{"formula": "ζ′-Ag2Ga", "xc": "rev-vdW-DF2", "volume [Å³ per atom]": 17.1}
{"formula": "cubic CdS", "sg": "F-43m", "case": "-1% biaxial strain in the (001) plane", "xc": "r2SCAN+D3(BJ)", "energy relative to the unstrained cell [meV/atom]": 0.755, "mean in-plane stress, positive in tension [GPa]": -0.460}
{"formula": "GeO8Si3", "sg": "Pmmm", "case": "at 15 GPa", "xc": "LDA", "electron effective mass [electron masses]": 0.57}
{"formula": "C2Na2Pd", "sg": "P-3m1", "case": "-1% biaxial strain in the (0001) plane", "xc": "PBE", "remark": "doubtful", "hole mass (harmonic mean over directions) [m_e]": 0.809}
{"formula": "ScVPSb", "sg": "P63mc", "case": "at 15 GPa", "xc": "PW91", "remark": "doubtful", "density of states within about 0.2 eV of the Fermi level [states/eV per atom]": 0.259}
{"formula": "HfTe2", "case": "ultrathin sheet, +1% biaxial strain in its plane", "xc": "PET-OMat-S (machine-learned potential)", "energy relative to the unstrained cell [meV/atom]": 1.245, "mean in-plane stress, positive in tension [N/m]": 0.436}
{"formula": "AlAuTe2", "sg": "R-3m", "xc": "PBE", "volume [Å³ per atom]": 24.6}
{"formula": "Bi2Ni3Sn2", "sg": "C2/m", "case": "-2% biaxial strain in the (010) plane", "xc": "r2SCAN", "energy relative to the unstrained cell [meV/atom]": 6.764, "mean in-plane stress, positive in tension [GPa]": -3.018}
{"formula": "Cu2O4Sn", "sg": "I-42m", "xc": "r2SCAN+rVV10", "density of states within about 0.2 eV of the Fermi level [states/eV per atom]": 0.321}
{"formula": "MoW", "sg": "P4/mmm", "case": "on the lattice of WRu", "xc": "RPBE", "lowest optical phonon at the zone centre (negative if imaginary) [cm⁻¹]": 141.8}
{"formula": "anticotunnite Na2S", "xc": "PBE0", "calculated band gap [eV]": 3.84}
{"formula": "LaO3Sc", "sg": "C2/m", "case": "at 3 GPa", "xc": "PBE", "lattice constant a [Å]": 13.13, "lattice constant b [Å]": 3.768, "lattice constant c [Å]": 6.295, "density [g/cm³]": 5.498, "mean distance to the nearest neighbour [Å]": 2.163, "shortest distance from O to its first shell of neighbours [Å]": 1.970, "expt.": "LaO3Sc (perovskite, Pnma) at ambient pressure: density 5.786 g/cm³ (from unit-cell volume)"}
{"formula": "cubic SrTiO3", "sg": "Pm-3m", "case": "+1% biaxial strain in the (001) plane", "xc": "r2SCANh", "calculated smallest direct gap [eV]": 3.260, "expt.": "unstrained SrTiO3 (cubic perovskite, Pm-3m): smallest direct gap 3.77 eV (single crystal, 300 K, spectroscopic ellipsometry)"}
{"formula": "WMoO4", "sg": "P-3m1", "xc": "LDA", "electron effective mass [electron masses]": 0.63}
{"formula": "GeO8SiSn2", "sg": "Cmmm", "xc": "PBEsol", "transverse speed of sound in a polycrystal [km/s]": 4.327, "elastic Debye temperature [K]": 658.5}
{"formula": "Cu4O4V", "sg": "I-4", "xc": "LDA", "formation energy [eV per atom]": -1.24}
{"formula": "cubic perovskite CaHfO3", "case": "at 9 GPa", "xc": "PBE", "volume [Å³ per atom]": 13.3}
{"formula": "Ge7Si", "sg": "P-43m", "xc": "GFN1-xTB (tight binding)", "remark": "without LO-TO splitting", "highest zone-center phonon [cm⁻¹]": 305}
{"formula": "P2Pd", "sg": "C2/c", "case": "+0.5% biaxial strain in the (001) plane", "xc": "PBEsol", "lattice constant a [Å]": 6.812, "lattice constant b [Å]": 5.875, "lattice constant c [Å]": 5.844, "density [g/cm³]": 5.656, "mean distance to the nearest neighbour [Å]": 2.253, "shortest distance from Pd to its first shell of neighbours [Å]": 2.331, "expt.": "unstrained P2Pd (monoclinic, C2/c): density 5.631 g/cm³ (single crystal, X-ray density, single-crystal X-ray diffraction)"}
{"formula": "WZ AlAs", "case": "+1.5% uniaxial strain along [1-100], other dimensions held", "xc": "CHGNet 0.3.0 (machine-learned potential)", "remark": "without LO-TO splitting", "highest zone-center phonon [cm⁻¹]": 245, "expt.": "unstrained AlAs (zinc blende, F-43m): highest zone-centre phonon 363 cm⁻¹ (Raman)"}
{"formula": "Ni2InSb", "sg": "P21", "case": "at 9 GPa", "xc": "PBEsol", "lattice constant a [Å]": 4.841, "lattice constant b [Å]": 4.968, "lattice constant c [Å]": 4.991, "density [g/cm³]": 9.832, "mean distance to the nearest neighbour [Å]": 2.528, "shortest distance from Sb to its first shell of neighbours [Å]": 2.493}
{"formula": "CsGaO4V", "sg": "Imm2", "xc": "PBE+U", "lattice constant a [Å]": 5.768, "lattice constant b [Å]": 9.281, "lattice constant c [Å]": 10.43}
{"formula": "HgS2Zn", "sg": "P3m1", "case": "+1% biaxial strain in the (10-10) plane, other dimensions held", "xc": "HSE06@PBE", "calculated smallest direct gap [eV]": 1.368}
{"formula": "hexagonal CW", "case": "+0.5% biaxial strain in the (0001) plane", "xc": "PBEsol", "volume [Å³ per atom]": 10.4, "expt.": "unstrained CW (P-6m2): volume 10.32 Å³/atom (diffraction)"}